| crystal | space group | system | experiment | method | remark | result |
|---|---|---|---|---|---|---|
| MgHgSe2 | C2/m | - | - | GGA-PBEsol | doubtful | length of lattice vector a 7.369 Å |
| ordered GeSe0.5Te0.5 | R3m | under biaxial strain of +1% in the (0001) plane | - | rev-vdW-DF2 | - | length of lattice vector a 4.025 Å; cell parameter along the c axis 23.13 Å; density ρ 5.401 g/cm³; average nearest-neighbour interatomic distance 2.730 Å; shortest Te nearest-neighbour distance 2.805 Å; maximum first-shell Te–neighbour separation r_max 2.805 Å |
| calcium scandate | Fd-3m | - | CaSc2O4 (Pnma): density = 3.89 g/cm³ | r²SCAN | - | length of lattice vector a 9.068 Å; density ρ 3.457 g/cm³; average nearest-neighbour interatomic distance 2.142 Å; mean bond length at the Ca site for 4-fold coordination 2.218 Å |
| Hf2TiSe3Te3 | P3m1 | uniaxially strained by +4.5% along [11-20] | - | r2SCAN+D3(BJ) | - | length of lattice vector a 3.808 Å; cell parameter along the c axis 19.28 Å; density ρ 6.855 g/cm³; average nearest-neighbour interatomic distance 2.712 Å; shortest Se nearest-neighbour distance 2.644 Å; maximum first-shell Se–neighbour separation r_max 2.707 Å |
| FeIr3 | P2/m | - | FeIr3 (chengdeite, Pm-3m): density = 19.3 g/cm³ (X-ray density) | r²SCAN | - | length of lattice vector a 4.636 Å; cell parameter along the b axis 2.712 Å; cell parameter along the c axis 4.648 Å; density ρ 18.97 g/cm³; average nearest-neighbour interatomic distance 2.686 Å; lattice angle β of the conventional cell 108.7 deg |
| ordered Si0.5Ge0.5 | R3 | - | - | r²SCAN | - | length of lattice vector a 9.604 Å; cell parameter along the c axis 5.879 Å; density ρ 4.273 g/cm³; average nearest-neighbour interatomic distance 2.368 Å; shortest Ge nearest-neighbour distance 2.366 Å; maximum first-shell Ge–neighbour separation r_max 2.486 Å |
| RhNiP | P-62m | - | - | GGA-PBEsol | - | length of lattice vector a 5.900 Å; cell parameter along the c axis 3.480 Å; density ρ 9.144 g/cm³; average nearest-neighbour interatomic distance 2.263 Å |
| montroydite (HgO) | Pnma | - | a = 6.613, b = 5.521, c = 3.522 Å (diffraction, on the paper's own axes) | HSE06+D3 | doubtful: two programs disagree under rVV10 | length of lattice vector a 6.648 Å; average nearest-neighbour interatomic distance 2.029 Å; shortest Hg nearest-neighbour distance 2.029 Å; maximum first-shell Hg–neighbour separation r_max 2.032 Å |
| BaPtSi3 | I4mm | - | a = 4.409 Å (X-ray powder diffraction) | r²SCAN | - | length of lattice vector a 4.428 Å; cell parameter along the c axis 10.05 Å; density ρ 7.019 g/cm³; average nearest-neighbour interatomic distance 2.653 Å |
| TaWMo2N4 | P-3m1 | at 12 GPa | - | r²SCAN | - | length of lattice vector a 2.823 Å; cell parameter along the c axis 11.46 Å; density ρ 12.86 g/cm³; average nearest-neighbour interatomic distance 2.152 Å; shortest Ta nearest-neighbour distance 2.223 Å; maximum first-shell Ta–neighbour separation r_max 2.223 Å |
| GaAl2N3 | I-4m2 | at 1.5 GPa | - | r²SCAN | - | length of lattice vector a 3.116 Å; cell parameter along the c axis 13.18 Å; density ρ 4.300 g/cm³; average nearest-neighbour interatomic distance 1.896 Å; shortest Al nearest-neighbour distance 1.885 Å; maximum first-shell Al–neighbour separation r_max 1.892 Å |
| HgBe3S3Se | R3m | uniaxially strained by +2% along [11-20] | - | r²SCAN | - | length of lattice vector a 3.643 Å; cell parameter along the c axis 36.68 Å; density ρ 4.698 g/cm³; average nearest-neighbour interatomic distance 2.146 Å; shortest S nearest-neighbour distance 2.057 Å; maximum first-shell S–neighbour separation r_max 2.234 Å |